Calculated properties

1. hexagonal LaNi3Cu2 (space group No. 191), +1.2% biaxial strain parallel to (0001): optB88-vdW electronic DOS in a window of about ±0.2 eV centered on the Fermi energy 0.593 states/eV per atom, energy difference ΔE with respect to the unstrained lattice 2.879 meV/atom, mean biaxial stress (tension positive) 2.575 GPa
2. tetragonal Sc2LaNi (space group No. 99): DFT-PBEsol lowest optical phonon frequency at Γ (imaginary shown as negative) 66.51 cm^-1
3. orthorhombic CoNiB (space group No. 69): AM05 magnetization M 0.20 μB/atom
4. Zr4Rh4Bi3Sb (space group P-43m): optB88-vdW ΔEf -0.78 eV per atom
5. TiCo4Ag3 (space group I4/mmm): DFT-r2SCAN (remark: doubtful) vt (polycrystal) 2.519 km s⁻¹, Debye temperature from elastic constants 348.0 K
6. Ta3Li2 (space group I4/mmm): DFT-HSE06 V/N 17.4 Å³/atom
7. MnAlSn (space group I4mm): DFT (LDA) (remark: doubtful) hole effective mass mh* harmonically averaged over directions 1.253 m0
8. FeNi2HgN (space group P4/mmm): OFR2 electronic DOS in a window of about ±0.2 eV centered on the Fermi energy 0.513 states/eV per atom, spin polarization near the Fermi level -20.29 %, maximum local spin moment 2.382 μ_B
9. tetragonal TiCuAl2 (space group No. 123): DFT-r2SCAN V/N 14.4 Å³/atom
10. tetragonal Al4PAs2Sb (space group No. 82): DFT-PBEsol (remark: without LO-TO splitting) top zone-centre optical mode 390 cm^-1
11. hexagonal Zr3RhPd2Al3 (space group No. 189): DFT-PBEsol ΔEf -0.80 eV per atom
12. orthorhombic CaO3 (space group No. 41): mTASK calculated band gap 4.45 eV
13. monoclinic LiHgBr3 (space group No. 12), -0.5% biaxial strain parallel to (001): r²SCAN+D3(BJ) energy difference ΔE with respect to the unstrained lattice 0.120 meV/atom, mean biaxial stress (tension positive) -0.126 GPa
14. orthorhombic Sr6SiGeO2 (space group No. 44), pressure: 1 GPa: DFT-r2SCAN longest Ge bond length in the first coordination shell 3.957 Å, volume strain εV -1.881 %
15. tetragonal ScAlN2 (space group No. 115), +2% biaxial strain parallel to (001): DFT-r2SCAN calculated band gap 2.47 eV
16. L21 FeCo2Ga, under uniaxial strain of +0.75% in the [111] direction: DFT-PBEsol V/N 11.2 Å³/atom; vs measured: unstrained FeCo2Ga (Fm-3m): volume 11.80 Å³/atom (diffraction)
17. AlSCl (space group P3m1), +0.5% uniaxial strain along [1-100]: DFT (LDA) V/N 22.0 Å³/atom
18. cubic Ti3InB (space group No. 221): DFT-PBEsol lowest optical phonon frequency at Γ (imaginary shown as negative) 151.5 cm^-1
19. MgRu2Al3 (space group P4/mmm): DFT-r2SCAN ρab (phonon-limited, 300 K) 6.900 μΩ·cm, c-axis resistivity due to electron-phonon scattering at 300 K 13.89 μΩ·cm, electron-phonon coupling constant λ 0.155, mean free path of electrons at 300 K 23.85 nm
20. monoclinic Cu10InSn (space group No. 12): DFT-r2SCAN lattice parameter along the a axis 7.740 Å, lattice constant b 7.699 Å, c lattice constant 5.611 Å, calculated density 9.187 g/cm³, average nearest-neighbour interatomic distance 2.546 Å, ∠(a, c) of the conventional cell 110.0 °
21. tetragonal SrFeCoSi2 (space group No. 119), (001)-plane biaxial strain: +2.25%, cell clamped out of plane: DFT (LDA) electronic DOS in a window of about ±0.2 eV centered on the Fermi energy 0.577 states/eV per atom
22. Rb2PdAsP (space group P21/m), -1.2% biaxial strain in the (001) plane: DFT-HSE06 calculated minimum direct band gap 1.827 eV
23. Rb4LiH5 (space group R-3m): DFT-HSE06 lowest optical phonon frequency at Γ (imaginary shown as negative) -276.5 cm^-1
24. infinite-layer SrCuO2 (space group No. 123), +0.8% biaxial strain parallel to (001): DFT-PBEsol lowest optical phonon frequency at Γ (imaginary shown as negative) 145.0 cm^-1
25. orthorhombic Ag4ZnCuAl2 (space group No. 65): N12 electronic DOS in a window of about ±0.2 eV centered on the Fermi energy 0.234 states/eV per atom
26. monoclinic Rb2TlInO4 (space group No. 10), -2% biaxial strain parallel to (010): TM V/N 15.8 Å³/atom
27. rhombohedral MgSnBr6 (space group No. 148), +1.5% biaxial strain parallel to (0001): r²SCAN+D3(BJ) energy difference ΔE with respect to the unstrained lattice 1.716 meV/atom, mean biaxial stress (tension positive) 0.625 GPa
28. rhombohedral MgCdZnS3 (space group No. 160), under uniaxial strain of +1% in the [11-20] direction: DFT-r2SCAN ε(0) 8.1
29. rhombohedral Ba2RhPd (space group No. 160), under uniaxial strain of +2.25% in the [1-100] direction: PET-OMAD-S (machine-learned potential) lowest optical phonon frequency at Γ (imaginary shown as negative) 46.14 cm^-1
30. RbNaMgSe2 (space group I-4m2): HSE06+BSE refractive index n at 589 nm with electron-hole interaction 2.400
31. IrPd3Cu4 (space group P4/mmm), on the lattice of IrPd3Zn4: PBEsol+SOC electronic DOS in a window of about ±0.2 eV centered on the Fermi energy 1.168 states/eV per atom
32. rhombohedral MgCd3HgSe5 (space group No. 160): DFT-r2SCAN hole effective mass mh* harmonically averaged over directions 0.221 m0